{"formula": "zinc-blende GaN", "sg": "F-43m", "case": "+1.2% biaxial strain in the (110) plane", "xc": "PW91", "remark": "without LO-TO splitting", "highest Γ-point phonon frequency [cm^-1]": 548, "lab value": "unstrained GaN (F-43m): highest zone-centre phonon 552 cm⁻¹"}
{"formula": "tungsten diselenide", "case": "two-dimensional structure", "xc": "PBEsol", "average nearest-neighbour interatomic distance [Å]": 2.525, "distance between the outermost atomic planes [Å]": 3.351, "lattice parameter a [Å]": 3.272, "mean Se-site bond distance (CN = 3) [Å]": 2.525}
{"formula": "Mg3CoSi2O8", "sg": "Pmc21", "xc": "r2SCAN", "maximum local spin moment [Bohr magnetons]": 2.718}
{"formula": "rhombohedral GeBi2Te4", "sg": "R-3m", "xc": "rev-vdW-DF2", "hole effective mass mh* harmonically averaged over directions [mₑ]": 0.091}